Calculated properties

Nb<sub>7</sub>Mo in Pm-3, no. 200, on the lattice of W7Mo by DFT-PBEsol -> calculated VBM–CBM gap 0.0 eV
Na<sub>2</sub>SiO<sub>3</sub> in Cmc2<sub>1</sub>, no. 36 by DFT-PBE -> calculated VBM–CBM gap 3.9 eV
BaCaZr<sub>2</sub>O<sub>6</sub> in Pmm2, no. 25, on the lattice of BaSrZr2O6 by DFT-PBEsol -> calculated VBM–CBM gap 3.2 eV
CsRbSr<sub>2</sub>Cl<sub>6</sub> in Amm2, no. 38, +1% biaxial strain in the (001) plane, other dimensions held by HSE06@PBE -> calculated VBM–CBM gap 6.5 eV
Y<sub>2</sub>Sc<sub>5</sub>GaN<sub>8</sub> in P4/mmm, no. 123, +1% biaxial strain in the (001) plane by DFT-HSE06 -> calculated VBM–CBM gap 1.1 eV
γ-Sn<sub>3</sub>N<sub>4</sub> by PBEsol+D3(BJ) -> calculated VBM–CBM gap 0.2 eV; vs measured: band gap = 1.6 eV (powder, soft X-ray absorption and emission spectroscopy)
Pb<sub>2</sub>TeS in P4/mmm, no. 123, +5.4% shear strain between [110] and [001] by DFT-HSE06 -> calculated VBM–CBM gap 0.5 eV
α-B in R-3m by DFT (LDA) -> calculated VBM–CBM gap 1.4 eV; vs measured: B (β-rhombohedral, R-3m): band gap = 1.5 eV (approximate)
Ti<sub>4</sub>AlN<sub>3</sub> MAX phase by optB86b-vdW -> calculated VBM–CBM gap 0.0 eV; vs measured: band gap = 0 eV (a metal, no gap)
Ba2SrPb3O9 in Cmmm by DFT-PBE -> calculated VBM–CBM gap 0.0 eV
Al<sub>3</sub>BN<sub>4</sub> in P3m1, no. 156 by HSE06@PBE -> calculated VBM–CBM gap 5.9 eV
MgCdZn2S4 in P3m1, P3m1 order with 30% unlike pairs by DFT-PBEsol -> calculated VBM–CBM gap 1.6 eV
pre-perovskite PbTiO3 in I4/m by MS2 -> calculated VBM–CBM gap 2.6 eV
YTaO<sub>4</sub> in Cmmm, no. 65, at 7.5 GPa by GW (G₀W₀@PBE) -> calculated VBM–CBM gap 4.3 eV; vs measured: YTaO4 (phase not stated) at ambient pressure: optical gap = 5.0 eV (luminescence excitation spectrum)
Al<sub>5</sub>Co<sub>2</sub>MnPtNi in Pm, no. 6 by optB86b-vdW -> calculated VBM–CBM gap 0.0 eV
CaF<sub>2</sub> in Fm-3m, no. 225 by HSEsol -> calculated VBM–CBM gap 9.1 eV; vs measured: band gap = 12.0 eV (fluorite)
BeTe in F-43m, no. 216 by GW (G₀W₀@PBE) -> calculated VBM–CBM gap 2.9 eV; vs measured: band gap = 2.8 eV
GeSi<sub>7</sub> in P-43m, no. 215, -2.25% biaxial strain in the (001) plane by DFT-PBE -> calculated VBM–CBM gap 0.2 eV
K<sub>4</sub>ZnPAs in R3m, no. 160 by DFT-PBE -> calculated VBM–CBM gap 0.8 eV
TiSnTe<sub>4</sub> in P2/m, no. 10, +2% uniaxial strain along [010] by vdW-DF-cx -> calculated VBM–CBM gap 0.0 eV
PbSi4Ge5 in I-4m2, +2% biaxial strain in the (001) plane by revTPSS -> calculated VBM–CBM gap 0.0 eV
CdHgS<sub>2</sub> in P-6m2, no. 187 by DFT (LDA) (remark: doubtful: the gap is so narrow that the bands may be crossed or inverted) -> calculated VBM–CBM gap 0.1 eV
simple cubic Bi by TPSS -> calculated VBM–CBM gap 0.0 eV; vs measured: Bi (phase not stated): band gap = 0.8 eV (monolayer, planar honeycomb bonded to SiC(0001), topologically nontrivial gap)
Cu<sub>2</sub>InScO<sub>4</sub> in P-3m1, no. 164, +1.5% biaxial strain in the (11-20) plane by B3LYP -> calculated VBM–CBM gap 2.3 eV
Sc4Al3N7 in R-3m, R-3m order with 29% unlike pairs by SCAN -> calculated VBM–CBM gap 0.8 eV
SrSi<sub>6</sub>N<sub>8</sub> in Imm2, no. 44 by HSE06@PBE -> calculated VBM–CBM gap 4.5 eV; vs measured: band gap = 3.6 eV (powder, diffuse reflectance edge)
NbAs<sub>2</sub> in Pa-3, no. 205 by DFT-HSE06 -> calculated VBM–CBM gap 0.0 eV; vs measured: NbAs2 (C2/m): band gap = 0 eV (a metal, no gap)
ZnO in P4/mmm, no. 123, -1.2% biaxial strain in the (001) plane by DFT-HSE06 (remark: doubtful: the step to a band edge, which was taken from another method's bands, may not hold here) -> calculated VBM–CBM gap 1.2 eV; vs measured: unstrained ZnO (P63mc): band gap = 3.2 eV (300 K)
TaNb3O8 in Pmmm, +1.5% biaxial strain in the (001) plane by r2SCAN+rVV10 -> calculated VBM–CBM gap 0.0 eV
SnGe<sub>2</sub>Si<sub>2</sub> in Cm, no. 8, +1% biaxial strain in the (001) plane by HSE06@PBE -> calculated VBM–CBM gap 0.8 eV
HfSeTe in P-6m2, no. 187 by revPBE -> calculated VBM–CBM gap 0.0 eV
Cs2TeI6 in Fm-3m by LDA (VWN) -> calculated VBM–CBM gap 1.1 eV; vs measured: optical gap = 1.59 eV (UV-vis reflectance)